Relaxed structures from a DFT study of interstitial Cu in MgF2 (P42/mnm)

They can include metastable forms and reference structures, such as a clean host or a free molecule. Learned potentials proposed many of the starting structures, and made any amorphous part.

A periodic cell (CuF52Mg26, charge +1), relaxed in r2SCAN:
79
Lattice="9.2388 0 -3.0447 0 4.6194 -9.1341 4.6194 9.2388 0" pbc="T T T"
Mg 6.948 6.98 -10.667
F 10.142 8.389 -10.656
F 8.303 10.136 -10.665
Mg 11.546 11.498 -10.661
F 10.19 12.937 -10.715
F 8.318 5.531 -10.646
Mg 4.848 4.604 -9.179
Mg 9.209 4.63 -9.112
F 6.093 6.051 -9.142
F 1.256 6.154 -9.139
F 3.216 7.845 -9.148
F 7.856 7.861 -9.139
Mg 4.623 9.239 -9.143
Mg 9.24 9.252 -9.13
F 6.026 10.636 -9.145
F 10.628 10.65 -9.124
F 7.984 12.326 -9.135
F 12.425 12.472 -9.141
Cu 2.313 4.616 -8.457
F 5.55 3.718 -7.598
F 8.347 5.554 -7.611
F 3.833 5.656 -7.622
Mg 6.963 6.964 -7.601
Mg 2.33 7.12 -7.57
F 5.541 8.346 -7.612
F 10.163 8.306 -7.627
F 3.717 10.122 -7.6
F 8.341 10.09 -7.588
F 12.963 10.152 -7.606
Mg 6.913 11.359 -7.567
Mg 11.566 11.533 -7.604
F 5.41 12.825 -7.612
F 3.181 3.247 -6.168
F 1.444 5.996 -6.17
F 7.827 3.231 -6.092
Mg 4.656 4.619 -6.072
Mg 9.226 4.618 -6.091
F 6.036 6.028 -6.097
F 10.634 6.003 -6.106
F 7.851 7.852 -6.075
Mg 4.633 9.228 -6.064
Mg 9.277 9.21 -6.08
F 10.626 10.644 -6.101
F 3.229 7.865 -6.039
F 6.024 10.605 -6.036
Mg 2.32 2.325 -4.562
Mg 6.899 2.323 -4.581
F 0.907 3.71 -4.58
F 5.514 3.708 -4.559
F 10.152 3.724 -4.58
F 3.701 5.514 -4.587
F 8.322 5.538 -4.573
Mg 2.313 6.909 -4.556
Mg 6.937 6.936 -4.572
Mg 11.518 6.89 -4.579
F 5.536 8.32 -4.554
F 10.151 8.318 -4.557
F 12.896 10.148 -4.624
F 8.348 10.173 -4.578
F 3.237 3.218 -3.054
F 7.85 3.208 -3.07
Mg 9.216 4.631 -3.063
F 5.997 6.037 -3.058
F 12.416 7.79 -3.058
Mg 4.63 9.23 -3.052
Mg 9.228 9.247 -3.058
Mg 13.636 9.255 -3.088
F 1.42 1.392 -3.033
F 6.027 1.399 -3.03
Mg 4.612 4.634 -3.046
F 10.631 5.99 -3.046
F 3.237 7.815 -3.028
F 7.824 7.856 -3.031
Mg 2.318 2.347 -1.551
Mg 6.914 6.902 -1.554
F 5.534 3.725 -1.528
F 3.703 5.518 -1.519
F 3.705 0.879 -1.448
F 5.546 8.375 -1.444

A periodic cell (CuF52Mg26, charge +3, atomic moments summing to 1.9 μB), relaxed in r2SCAN with forces of up to 0.23 eV/Å left:
79
Lattice="9.2388 0 -3.0447 0 4.6194 -9.1341 4.6194 9.2388 0" pbc="T T T"
F 10.187 12.941 -10.751
F 10.16 8.401 -10.682
Mg 11.535 11.449 -10.667
F 8.287 5.552 -10.565
Mg 6.94 7.043 -10.649
F 8.314 10.09 -10.634
F 10.675 6.035 -9.205
F 12.461 12.495 -9.194
Mg 5.087 4.545 -9.148
Cu 2.307 4.624 -9.135
F 1.263 6.137 -9.136
F 6.016 6.147 -9.136
F 3.232 7.784 -9.135
F 7.886 7.859 -9.13
Mg 4.618 9.246 -9.135
Mg 9.288 9.221 -9.116
F 6.003 10.707 -9.135
F 10.595 10.708 -9.115
F 7.975 12.354 -9.134
Mg 9.225 4.696 -9.047
F 1.108 3.873 -7.861
F 3.507 5.382 -7.866
F 12.939 10.152 -7.651
F 8.28 5.558 -7.596
Mg 6.963 7.016 -7.595
F 10.225 8.329 -7.623
F 5.575 8.409 -7.625
F 3.678 10.08 -7.604
F 8.36 10.082 -7.608
Mg 11.592 11.537 -7.596
F 5.574 3.727 -7.54
Mg 2.323 7.154 -7.519
Mg 6.948 11.318 -7.534
F 3.193 3.214 -6.17
F 5.912 6.077 -6.155
F 7.847 3.219 -6.086
Mg 9.18 4.664 -6.088
F 10.616 6.02 -6.114
F 7.858 7.853 -6.067
Mg 4.642 9.231 -6.081
Mg 9.295 9.209 -6.093
F 5.951 10.686 -6.056
F 10.628 10.654 -6.096
Mg 4.643 4.569 -6.022
F 3.314 7.796 -6.04
Mg 2.308 2.317 -4.569
Mg 6.884 2.336 -4.586
F 0.912 3.734 -4.566
F 10.115 3.79 -4.574
F 3.666 5.478 -4.595
F 8.249 5.543 -4.558
Mg 11.512 6.856 -4.587
Mg 6.893 6.955 -4.607
F 10.195 8.314 -4.587
F 8.325 10.14 -4.571
F 12.903 10.147 -4.641
F 5.536 3.721 -4.53
Mg 2.342 6.917 -4.53
F 5.57 8.394 -4.542
F 3.285 3.186 -3.081
F 7.879 3.165 -3.067
Mg 4.594 4.642 -3.056
Mg 9.187 4.651 -3.066
F 10.588 6.015 -3.051
F 5.921 6.077 -3.096
Mg 9.25 9.175 -3.137
Mg 4.594 9.304 -3.115
Mg 8.771 0.089 -3.033
F 1.425 1.419 -2.967
F 6.014 1.377 -2.988
F 12.457 7.728 -3.046
F 3.323 7.796 -2.982
F 7.8 7.837 -2.977
Mg 2.288 2.554 -1.603
Mg 6.912 6.719 -1.617
F 5.558 3.792 -1.533
F 3.66 5.463 -1.512
F 3.509 0.759 -1.274
F 5.729 8.49 -1.271

A periodic cell (CuF52Mg26, charge -1), relaxed in r2SCAN:
79
Lattice="9.2388 0 -3.0447 0 4.6194 -9.1341 4.6194 9.2388 0" pbc="T T T"
F 8.272 10.044 -10.77
Mg 6.928 6.957 -10.665
Mg 11.551 11.538 -10.652
F 10.208 12.98 -10.693
F 8.271 5.514 -10.628
F 10.2 8.443 -10.551
F 10.632 6 -9.152
Cu 2.308 4.626 -9.085
Mg 4.753 4.608 -9.124
Mg 9.204 4.612 -9.13
F 6.099 6.025 -9.122
F 3.191 7.888 -9.138
F 7.83 7.87 -9.135
Mg 4.619 9.246 -9.136
Mg 9.169 9.349 -9.128
F 6.047 10.602 -9.135
F 10.669 10.638 -9.11
F 8.328 11.932 -9.137
F 12.378 12.495 -9.094
F 8.339 5.558 -7.615
Mg 2.278 6.951 -7.633
Mg 6.938 6.952 -7.592
Mg 11.516 6.954 -7.65
F 5.531 8.334 -7.61
F 10.115 8.348 -7.634
F 3.724 10.162 -7.613
F 12.966 10.17 -7.622
Mg 11.547 11.547 -7.596
Mg 6.938 11.561 -7.622
F 5.583 3.748 -7.542
F 3.945 5.769 -7.501
F 8.245 10.057 -7.511
F 5.272 12.725 -7.512
F 7.851 3.228 -6.085
F 3.21 3.256 -6.087
Mg 4.632 4.66 -6.063
Mg 9.229 4.655 -6.107
F 10.616 6.055 -6.129
F 7.858 7.818 -6.054
F 3.195 7.883 -6.081
F 12.381 7.868 -6.138
Mg 4.623 9.242 -6.095
Mg 9.244 9.218 -6.077
F 6.042 10.614 -6.063
F 10.622 10.645 -6.098
F 6.099 6 -6.041
F 10.233 3.819 -4.674
Mg 2.308 2.316 -4.568
Mg 6.925 2.326 -4.587
F 0.887 3.705 -4.57
F 5.509 3.705 -4.56
F 3.708 5.565 -4.551
Mg 11.534 6.918 -4.59
F 5.527 8.307 -4.586
F 10.136 8.314 -4.569
F 12.886 10.122 -4.643
F 8.35 10.167 -4.567
F 8.361 5.526 -4.549
Mg 6.96 6.92 -4.531
F 6.09 1.382 -3.085
F 10.151 1.939 -3.065
F 7.808 3.232 -3.075
F 3.198 3.254 -3.072
Mg 9.306 4.524 -3.058
F 6.039 5.994 -3.053
F 12.377 7.848 -3.066
Mg 4.603 9.213 -3.076
Mg 9.271 9.261 -3.054
Mg 13.723 9.263 -3.064
F 1.407 1.374 -3.046
Mg 4.613 4.632 -3.042
F 10.645 6.003 -3.045
F 7.843 7.874 -3.028
F 3.943 1.128 -1.621
F 5.309 8.122 -1.632
Mg 2.298 2.309 -1.514
F 5.512 3.709 -1.525
F 3.706 5.54 -1.527
Mg 6.959 6.925 -1.502

A periodic cell (CuF52Mg26, atomic moments summing to 0.6 μB), relaxed in r2SCAN:
79
Lattice="9.2388 0 -3.0447 0 4.6194 -9.1341 4.6194 9.2388 0" pbc="T T T"
Mg 6.926 6.971 -10.657
F 8.278 10.072 -10.694
F 10.2 12.972 -10.682
F 8.256 5.511 -10.614
F 10.18 8.414 -10.602
Mg 11.529 11.512 -10.641
Cu 2.3 4.623 -9.156
F 10.626 6.013 -9.154
Mg 4.814 4.617 -9.118
Mg 9.209 4.616 -9.116
F 6.076 6.063 -9.116
F 1.064 6.35 -9.129
F 3.199 7.861 -9.129
F 7.845 7.855 -9.129
Mg 4.609 9.242 -9.127
Mg 9.208 9.277 -9.114
F 6.019 10.624 -9.124
F 10.616 10.657 -9.103
F 8.154 12.135 -9.117
F 12.414 12.462 -9.113
F 8.318 5.54 -7.606
F 3.825 5.646 -7.569
Mg 11.521 6.931 -7.617
Mg 2.296 6.994 -7.589
Mg 6.946 6.962 -7.586
F 5.532 8.343 -7.604
F 10.138 8.337 -7.612
F 3.7 10.137 -7.598
F 8.276 10.078 -7.552
F 12.944 10.148 -7.611
Mg 6.914 11.496 -7.581
Mg 11.553 11.539 -7.59
F 5.382 12.834 -7.57
F 5.589 3.745 -7.55
F 3.203 3.233 -6.098
F 7.848 3.211 -6.075
Mg 4.621 4.64 -6.065
Mg 9.212 4.637 -6.093
F 6.037 6.032 -6.066
F 10.604 6.032 -6.107
F 7.853 7.832 -6.057
F 3.21 7.856 -6.062
Mg 4.617 9.231 -6.078
Mg 9.244 9.227 -6.072
F 6.011 10.621 -6.054
F 10.611 10.652 -6.089
Mg 2.299 2.313 -4.56
Mg 6.905 2.325 -4.574
F 0.892 3.709 -4.561
F 5.514 3.718 -4.555
F 10.18 3.787 -4.611
F 3.689 5.538 -4.56
F 8.317 5.526 -4.553
Mg 11.511 6.903 -4.578
F 5.529 8.328 -4.56
F 10.138 8.324 -4.559
F 12.87 10.12 -4.612
F 8.326 10.156 -4.557
Mg 6.935 6.934 -4.548
F 6.046 1.401 -3.052
F 3.205 3.246 -3.068
F 7.84 3.208 -3.06
F 6.009 6.007 -3.059
F 3.178 7.834 -3.055
Mg 4.595 9.225 -3.055
F 1.394 1.393 -3.021
Mg 4.601 4.634 -3.043
Mg 9.248 4.588 -3.049
F 10.611 6.009 -3.036
F 7.832 7.85 -3.011
F 12.379 7.802 -3.046
Mg 9.249 9.248 -3.048
Mg 13.643 9.247 -3.043
F 3.845 1.04 -1.553
F 5.382 8.207 -1.555
Mg 2.303 2.372 -1.539
F 5.518 3.727 -1.523
F 3.686 5.522 -1.516
Mg 6.921 6.869 -1.532
